Simulation summary

[r2SCAN+D3(BJ)] Hf2AlC MAX phase (space group P63/mmc), (10-10) surface, 11.2 Å film: average DOS within approximately ±0.2 eV of the Fermi level = 0.500 states/eV per atom
[DFT (PBEsol)] InMgSc3(001) surface (space group Cmcm, no. 63), 9.3 Å thick film: average DOS within approximately ±0.2 eV of the Fermi level = 1.342 states/eV per atom
[r2SCAN meta-GGA] Ag4RuY5, film with its surfaces parallel to the (101) planes, thickness ≈ 10 Å, indices referred to the ordered cell: average DOS within approximately ±0.2 eV of the Fermi level = 0.730 states/eV per atom
[HSE06 hybrid DFT] Na2CrO4 (space group I-42m): volume = 18 Å^3/atom [expt.: Na2CrO4 (Cmcm): volume = 13.84 Å³/atom (diffraction)]
[PET-OMAD-S (machine-learned potential)] BeS2Zn(010) surface (space group Pmc21, no. 26), 6.3 Å thick film: γ_surf = 0.6 J/m²
[r2SCAN meta-GGA] BaCaCoN2 (space group C2/m, no. 12): average bond length from Co to its 3 closest atoms = 1.845 angstrom
[PET-MAD-S 1.6 (machine-learned potential)] AuPd2Zr(100) surface (space group I4/mmm, no. 139), 4.0 Å thick film: γ_surf = 1.8 J/m²
[optB88-vdW] Ta2V3Ni (space group R-3m), Mo substituting for Ta, 1 in 8 (remark: doubtful: it includes the strain energy of another functional's geometry): energy of substitution = 0.4 eV
[HSE06+D3(BJ)] Ga5InS4SeTe (space group Cm, no. 8) (remark: doubtful: it includes the strain energy of another functional's geometry): E_mix (ref. InGa5TeSe5 and InGa5TeS5, both Cm) = -2.829 meV/atom
[HSE06 hybrid DFT] Pd5Sn(100) surface (space group C2/m, no. 12), 4.1 Å thick film (remark: doubtful: it includes the strain energy of another functional's geometry): γ_surf = 1.5 J/m²
[r2SCAN meta-GGA] zinc(II) selenide(100) surface (space group Pmmn, no. 59), 8.0 Å thick film: γ_surf = 0.4 J/m² [expt.: ZnSe (F-43m): surface energy = 0.6 J/m² ((110) face, fracture energy, fracture experiments)]
[SOGGA11] Y2CuNi3Ge4 (space group P-4m2), neutral Ge vacancy (site 1 of 3), 30-atom cell: average DOS within approximately ±0.4 eV of the Fermi level = 0.527 states/eV per atom
[HSE06 hybrid DFT] CuGeZr (space group P4/nmm, no. 129), nickel dopant on a copper site (Ni_Cu), 1-in-8 replacement: energy of substitution = -0.4 eV
[HSE06 hybrid DFT] thorium nitride chloride(101) surface (space group P4/nmm, no. 129), 10.5 Å thick film (remark: doubtful: the cell's symmetry or starting geometry may have kept it from a lower structure): γ_surf = 1.0 J/m²
[mBEEF] LaNPRh(100) surface (space group P4/nmm, no. 129), 5.8 Å thick film: average DOS within approximately ±0.2 eV of the Fermi level = 0.516 states/eV per atom
[r2SCAN+D3(BJ)+SOC] Bi2AsSe (space group R-3m), (11-20) surface, 10.2 Å film (remark: doubtful: it includes the strain energy of another functional's geometry): γ_surf = 0.5 J/m²
[r2SCAN meta-GGA] Ag6NbS8Ta (space group P-4m2, no. 115), neutral missing silver atom (v_Ag) (site 3 of 3), supercell size: 32 atoms: mean radial shift ⟨Δr⟩ of the defect's first neighbours (negative if inward) = -0.086 angstrom, maximum host-atom displacement = 0.087 angstrom
[r2SCAN meta-GGA] Hf2O9Pb3Ti (space group P3m1, no. 156), vanadium dopant on a hafnium site (site 1 of 2), 1-in-4 replacement: lattice parameter a = 5.720 angstrom, c-axis length = 7.037 angstrom, average nearest-neighbor distance at the 6-coordinate dopant site = 2.010 angstrom, volume change per atom = -1.603 %
[r2SCAN+SOC] Al5Mo (space group R-3c, no. 167), mercury dopant on an aluminum site (Hg_Al) (next to 9 Al and 3 Mo), 1-in-40 replacement (remark: doubtful: it includes the strain energy of another functional's geometry): energy of substitution = 1.2 eV
[DFT (PBEsol)] BaZnIn (space group C2/m): average DOS within approximately ±0.4 eV of the Fermi level = 0.673 states/eV per atom
[HSE06 hybrid DFT] AlCoCuNi (space group Pmmm, no. 47): theoretical electronic band gap = 0.0 eV
[r2SCAN+SOC] Y2IrIn (space group P4/mmm), Hg substituting for In, 1 in 8 (remark: doubtful: it includes the strain energy of another functional's geometry): energy of substitution = 0.0 eV
[r2SCAN meta-GGA] Cu3Au-type MnNi3, lithium dopant on a manganese site (Li_Mn), 1-in-8 replacement: lattice parameter a = 3.540 angstrom, average nearest-neighbor distance at the 12-coordinate dopant site = 2.489 angstrom, volume change per atom = -0.712 %
[DFT (PBEsol)] InNi2Pu2 (space group P4/mbm, no. 127) (remark: not the ground state): volume = 19 Å^3/atom